r²SCAN gives Ca_Ti in cubic S2Ti (on 1 of 16 sublattice sites) a lattice constant a of 9.908 Å, a mean dopant–neighbour distance over the 6 closest atoms of 2.739 Å and a relative change in volume per atom of 2.963 %.
r²SCAN gives Ca2Pd6Si (R-3m) a ΔH_f of -0.78 eV atom⁻¹.
SevenNet-l3i5 (machine-learned potential) gives P substituting for O (next to 2 Ta) in Ba2TaRuO6 (P4/mmm) (1 in 24) an energy of substitution of 6.55 eV.
r²SCAN predicts that Ba2GeO6Zr (Fm-3m) has a lattice constant a of 8.087 Å.
LC-ωPBE gives Na2SrTe4Th (P2/m) a calculated widest band gap in the vicinity of the Fermi level of 6.278 eV and a calculated energy separation between the highest filled and lowest empty states of 6.278 eV.
GGA-PBEsol gives neutral V_Sb in As2Ni4Sb2Zr3 (Fmm2) (relative to the pure elements, supercell of 33 atoms) (remark: doubtful: it relaxed to a cell whose proportions differ from the given one's by over 8%) a formation enthalpy of 4.35 eV.
r²SCAN predicts that neutral V_K (8-fold site) in As3K2 (Fmmm) (30-atom supercell) has a mean outward relaxation of the nearest neighbours around the defect of 0.033 Å and a max. displacement of host atoms of 0.198 Å.
MGGAC predicts that the (010) surface of In3Pd7 (C2/m) (8.2-Å-thick slab) has an average DOS within approximately ±0.2 eV of the Fermi level of 0.399 states/eV per atom.
HSE predicts that the (100) surface of CaGa4 (I4/mmm) (10.8-Å-thick slab) has a calculated E_g of 0.00 eV.
BEEF-vdW gives the (11-20) surface of B4HfZr (P6/mmm) (6.3-Å-thick slab) a calculated E_g of 0.00 eV.
GGA-PBEsol predicts that rutile-type O2Si has a cell volume per atom of 7.9 Å3/atom. In the lab, O2Si (P42/mnm) shows a volume of 7.75 Å³/atom (diffraction).
HSE predicts that Na substituting for W in W2C (P-31m) (1 in 18) has an average DOS within approximately ±0.4 eV of the Fermi level of 0.354 states/eV per atom.
HSE gives AuIn2NiPd (P3m1) an average DOS within approximately ±0.2 eV of the Fermi level of 0.360 states/eV per atom.
GGA-PBEsol gives TiZr2Ga2 (P4/mbm) a cell volume per atom of 18.4 Å3/atom.
r²SCAN predicts that neutral F_i in CuF6Fr2 (Fm-3m) (36-atom supercell) has a largest atomic spin magnetic moment of 0.585 μ_B.
MS-B86bl gives Sb_Si in BaCaCu2Si2 (P-3m1) (on 1 of 8 sublattice sites) (remark: doubtful) an average DOS within approximately ±0.4 eV of the Fermi level of 0.507 states/eV per atom.
HSE gives the (11-20) surface of MgCN2 (R-3m) (9.8 Å film) a valence band maximum below the vacuum level of 6.20 eV.
PBEsol+SOC gives the (001) surface of CsSe2V (C2/c) (5.3-Å-thick slab) (remark: doubtful: it includes the strain energy of another functional's geometry) a surface energy of 0.48 J/m^2.
HSE gives AsP2Sr (Cm) (remark: doubtful) a calculated E_g of 0.28 eV.
r²SCAN+SOC predicts that the (100) surface of Cl2Rb (I4/mmm) (9.0-Å-thick slab) (remark: doubtful: it includes the strain energy of another functional's geometry) has a surface energy of 0.25 J/m^2.
HSE gives Ag3Pt2 (P2/m) an average DOS within approximately ±0.4 eV of the Fermi level of 0.340 states/eV per atom.
GGA-PBEsol predicts that Sc6AlGaO (F-43m) has a longitudinal wave velocity of the polycrystalline aggregate of 6.322 km/s, a shear sound speed (polycrystalline) of 3.652 km/s and a θ_D from elastic constants of 457.9 K.
mBJ gives Rh substituting for Si (site 2 of 2) in 4H-SiC (P63mc) (1 in 16) (remark: doubtful) a calculated widest band gap in the vicinity of the Fermi level of 1.188 eV. As measured, undoped SiC (4H, P63mc) has a band gap of 3.3 eV (indirect).
HSE gives the (10-10) surface of AuNiSn6 (R-3) (9.2-Å-thick slab) (remark: doubtful: it includes the strain energy of another functional's geometry) a surface energy of 0.44 J/m^2.
LDA predicts that Zn_Al in perovskite AlCTi3 (on 1 of 8 sublattice sites) has an average DOS within approximately ±0.4 eV of the Fermi level of 0.664 states/eV per atom.
r²SCAN predicts that Pd3AgO6 (Cmmm) has an average DOS within approximately ±0.4 eV of the Fermi level of 0.331 states/eV per atom.
GGA-PBEsol gives the (100) surface of BiPt2Sn (Pmmn) (8.4-Å-thick slab) (remark: doubtful) an average DOS within approximately ±0.2 eV of the Fermi level of 0.577 states/eV per atom.
HSE predicts that neutral Ga_Sc (site 3 of 4) in GaN8Sc7 (C2/m) (32-atom supercell) has a calculated widest band gap in the vicinity of the Fermi level of 1.505 eV and a calculated energy separation between the highest filled and lowest empty states of 1.505 eV.
GGA-PBEsol predicts that NiTa3 (Pm-3n) has a cell volume per atom of 16.0 Å3/atom.
SevenNet-0 (machine-learned potential) gives Ru_Ir in IrLa3O7 (Cmcm) (on 1 of 4 sublattice sites) an energy of substitution of -0.73 eV.
AM05 predicts that Ge2SiTa3W3 (P-6) has an average DOS within approximately ±0.4 eV of the Fermi level of 0.406 states/eV per atom.
vdW-DF2 predicts that S_I (2-fold site) in I6In2KY (R3) (on 1 of 18 sublattice sites) has a cell spin magnetic moment of 1.003 μ_B and a largest atomic spin magnetic moment of 0.250 μ_B.